DFT results

alpha-SnSe (space group Pnma); r2SCAN+rVV10; V/N: 27.3 A^3/atom; vs measured: SnSe (Fm-3m): volume = 27.27 Å³/atom (diffraction)
EuPd2Ge2 (space group P4/nmm); PW91; net magnetization: 1.38 Bohr magnetons per atom
HfSSe, sheet; DFT-r2SCAN (remark: doubtful: it includes the strain energy of another functional's geometry); heat of formation: -1.66 eV atom⁻¹
MnFeNi2 (space group C2/m), uniaxial [100] strain of +2%, laterally clamped; AM05 (remark: not the ground state); DOS within ~0.2 eV of E_F: 1.517 states/eV per atom; avg. Fermi velocity v_F: 2.190 10⁵ m/s; DOS spin polarization near E_F: -0.06 %; maximum spin magnetic moment on a single atom: 2.286 μB
In3GaS4 (space group Cm); PET-OMAD-S+D3(BJ) (machine-learned potential); lowest ω_opt(Γ) (< 0 if imaginary): 39.25 cm^-1
AlSb (space group I-4m2); PET-OMAD-S (machine-learned potential) (remark: doubtful: the cell is unstable against strain in DFT); G_Hill: 24.80 GPa; Hill-averaged Young's modulus: 65.87 GPa; elastic modulus C11: 88.39 GPa; elastic modulus C12: 65.71 GPa; elastic modulus C13: 43.76 GPa; elastic modulus C33: 93.56 GPa; vs measured: AlSb (F-43m): shear modulus = 31.9 GPa, Young's modulus = 83 GPa (polycrystal, 298 K)
LaPt5 (space group P6/mmm), -3% biaxial strain in the (0001) plane; PW91 (remark: doubtful); DOS within ~0.2 eV of E_F: 0.612 states/eV per atom
δ-WN (space group P-6m2), biaxial ε_∥ = +3%, (0001) plane; DFT-r2SCAN; avg. Fermi velocity v_F: 6.875 10⁵ m/s
In4Sb3As (space group P-43m); PET-OMat-S (machine-learned potential); heat of formation: -0.13 eV atom⁻¹
GaAl2N3 (space group P3m1), P3m1 ordering, 33% unlike pairs; DFT (LDA) (remark: doubtful: it includes the strain energy of another functional's geometry); heat of formation: -1.45 eV atom⁻¹
HfNb2MoN4 (space group Cm), uniaxial [001] strain of -1.5%; PET-MAD-S 1.6 (machine-learned potential); V/N: 10.6 A^3/atom
Ti3Mo3Co7 (space group R3m); MACE-MPA-0 (machine-learned potential); heat of formation: -0.21 eV atom⁻¹
Ba3CaAs2O (space group P4/mmm); DFT-PBEsol; DOS within ~0.2 eV of E_F: 0.224 states/eV per atom
LaYAl2O6 (space group Imm2), biaxial ε_∥ = +1.5%, (001) plane; MACE-MPA-0 (machine-learned potential); strain energy per atom: 5.541 meV/atom; avg. in-plane stress (+ = tension): 5.307 GPa
HfMn6Ga6 (space group P6/mmm), on the lattice of HfMn6Sn6; DFT-r2SCAN; calculated bandgap energy: 0.00 eV
Cr4GeS8 (space group F-43m); PET-OMat-S (machine-learned potential) (remark: without LO-TO splitting); highest-frequency Γ mode without LO–TO splitting: 485 cm^-1
InAl2Sb3 (space group P3m1), under 3 GPa; MACE-MPA-0+D3(BJ) (machine-learned potential) (remark: without LO-TO splitting); highest-frequency Γ mode without LO–TO splitting: 325 cm^-1
ordered Zr0.5Ti0.5O2 (space group Pc); PBEsol+U (remark: doubtful); reciprocal of the direction-averaged inverse hole effective mass: 2.923 m₀
KAs4O6Br (space group P6/mmm); SevenNet-l3i5 (machine-learned potential); V/N: 19.1 A^3/atom; vs measured: volume = 17.86 Å³/atom (diffraction)
CuAu-ordered Ga2SbAs (space group P-4m2), -0.5% biaxial strain in the (001) plane; DFT-HSE06; calculated bandgap energy: 0.41 eV; vs measured: unstrained GaAs0.5Sb0.5 (alloy, F-43m): band gap = 0.81 eV
CrTiVN3 (space group P-3m1); PET-OMat-S (machine-learned potential); heat of formation: -1.09 eV atom⁻¹
MnFeAs (space group P4/nmm), +1.5% biaxial strain in the (001) plane, other dimensions held; DFT-PBEsol; net magnetization: 0.00 Bohr magnetons per atom
ScZnAlO4 (space group R3m); DFT (LDA) (remark: doubtful); reciprocal of the direction-averaged inverse hole effective mass: 1.691 m₀
wurtzite CdS (space group P63mc); DFT-PBE; V/N: 26.6 A^3/atom; vs measured: volume = 25.12 Å³/atom (diffraction)
In5AgTe3 (space group P-62m); DFT-PBE; DOS within ~0.2 eV of E_F: 0.359 states/eV per atom
AgH2N (space group P42/ncm); DFT-r2SCAN; calculated bandgap energy: 0.00 eV
Mg2BiCl (space group R3m); DFT-PBE; heat of formation: -0.57 eV atom⁻¹
ordered Sc0.4In0.4Al0.2N (space group R3m); MACE-MPA-0 (machine-learned potential); bulk modulus B: 189 GPa
CoTiVO4 (space group Imma); PBE+U; net magnetization: 0.00 Bohr magnetons per atom
SnZn2Se3 (space group Immm); DFT (LDA); heat of formation: -0.38 eV atom⁻¹
ordered In0.5Ga0.5P0.25As0.5Sb0.25 (space group Pmm2), uniaxial [001] strain of +1.6%, laterally clamped; revPBE+D3(BJ); strain energy per atom: 1.828 meV/atom; stress along the uniaxial loading direction (positive for tension): 1.394 GPa
ordered Mg0.2Zn0.8O (space group P3m1), uniaxial [1-100] strain of +3%, laterally clamped; PET-OMat-S (machine-learned potential); strain energy per atom: 6.536 meV/atom; stress along the uniaxial loading direction (positive for tension): 5.585 GPa